Crystal; Space group; expt.; Functional; Remark; ΔEf [eV atom⁻¹]
monoclinic Ti₅ZrN₆; No. 12; -; DFT (PBEsol); -; -1.92
orthorhombic Al₅P₂As₂Sb; No. 44; -; PET-OMat-S (machine-learned potential); -; -0.44
rhombohedral Al₂PAs; No. 160; -; AM05; doubtful: it includes the strain energy of another functional's geometry; -0.46
rhombohedral SnPb₂SiO₆; No. 148; -; PW91; doubtful: it includes the strain energy of another functional's geometry; -1.66
Ni3Sn-type LaAl3; P63/mmc; formation enthalpy = -176 kJ/mol (powder, direct calorimetry); DFT (PBE); -; -0.46
orthorhombic GaInSe₂; No. 31; -; DFT-LDA; doubtful: it includes the strain energy of another functional's geometry; -0.47
Sr2ZrTiO6; I4/m; -; r2SCAN+D3(BJ); -; -3.56
Ta3CN2; R32; -; LAK; -; -0.93
rhombohedral Zn₅S₄Se; No. 160; -; PET-OMat-S (machine-learned potential); -; -0.79
monoclinic Pb₂Na₃; No. 12; -; DFT-LDA; -; -0.15
wurtzite AlAs; No. 186; AlAs (zincblende, F-43m): formation enthalpy = -116.3 kJ/mol (300 K); r2SCAN meta-GGA; -; -0.63
triclinic TiGe₃As₄O₂; No. 1; -; DFT (PBE); -; -0.51
WMoSeTe3; Pm; -; r2SCAN+rVV10; doubtful: it includes the strain energy of another functional's geometry; -0.29
trigonal TiZrO₂; No. 150; -; DFT (PBE); -; -2.59
monoclinic Al₂Ga₂Sb₃As; No. 8; -; SevenNet-0+D3(BJ) (machine-learned potential); -; -0.15
GaAl3B2As4P2; Cm; -; DFT (PBE); -; -0.21